Simulation summary

Within DFT-r2SCAN, HfNCl (hafnium chloronitride) (R-3m) is found to have a calculated Eg of 2.54 eV. In experiments on it, the band gap is 3.5 eV (β, indirect, approximate).
barium magnesium oxide (BaMgO2) (P4/nmm) was studied in optB88-vdW, where its calculated Eg equals 2.80 eV.
Within DFT-HSE06, Zn2STe (P-4m2) is found to have a calculated Eg of 1.93 eV. Measurements on ZnS0.5Te0.5 (alloy) find a band gap of 2.36 eV.
Within DD-r2SCANH, Ag2GeCdCl6 (R3) is found to have a calculated Eg of 4.58 eV.
Within HISS, La3BiS3 (C2/m) is found to have a calculated Eg of 1.50 eV.
Within HISS, MgScGe2 (P4/mmm) is found to have a calculated Eg of 0.00 eV.
the Ru-Cu compound RuCu8 (I4/mmm) (P = 3 GPa) was studied in HISS, where its calculated Eg equals 0.00 eV.
the Ti-Cr compound TiCr2 (Fd-3m) was studied in DFT-HSE06, where its calculated Eg equals 0.00 eV.
Within DFT-HSE06, the Ba-Sr-Ga compound BaSr5Ga6 (Cm) is found to have a calculated Eg of 0.00 eV.
rubidium silver zinc selenide (RbAgZnSe2) (Cmme) was studied in HISS, where its calculated Eg equals 2.89 eV.
RbTlSb2S4 (C2) was studied in DFT-PBEsol, where its calculated Eg equals 1.04 eV.
Within DFT-PBEsol, strontium lanthanum silver selenide (SrLaAgSe3) (Cmcm) is found to have a calculated Eg of 1.55 eV.
Within DFT-PBEsol, rhombohedral C3S (R3m) (ε_[0001] = -0.5%, uniaxial) is found to have a calculated Eg of 3.26 eV.
Ga2AlPAs2 (I-4m2) (-0.8% biaxial strain in the (001) plane) was studied in DD-r2SCANH, where its calculated Eg equals 2.14 eV.
Mg5SSe3Te (R3m) was studied in DFT-HSE06, where its calculated Eg equals 2.33 eV.
BaSrSn (F-43m) was studied in LC-ωPBE, where its calculated Eg equals 4.61 eV.
cesium rhodium selenide (CsRhSe2) (R-3m) was studied in DFT-HSE06, where its calculated Eg equals 1.76 eV.
Within DD-RSH-CAM, hexagonal zinc monosulfide ((10-10) in-plane biaxial strain of -1%) is found to have a calculated Eg of 4.06 eV. Experimentally, unstrained ZnS (2H, P63mc) has a band gap of 3.91 eV (2 K, gap at Gamma).
SrCuAgSnSSe3 (P1) was studied in DFT-HSE06, where its calculated Eg equals 1.17 eV.
AgAlS2 (silver thioaluminate) (P3m1) was studied in DD-RSH-CAM, where its calculated Eg equals 2.97 eV. Experiment gives AgAlS2 (I-42d) a band gap of 3.13 eV (single crystal, room-temperature gap).
Within DFT-HSE06, Li2ZnGeTe4 (I-4) is found to have a calculated Eg of 1.80 eV.
Within DFT-HSE06, rubidium sodium hydride (RbNa2H3) (Immm) is found to have a calculated Eg of 4.05 eV.
Within BEEF-vdW, tin lead silicide (Sn3PbSi2) (Imm2) is found to have a calculated Eg of 0.00 eV.
Within DFT-PBEsol, the Ni-Cu-Al compound NiCu2Al (F-43m) is found to have a calculated Eg of 0.00 eV.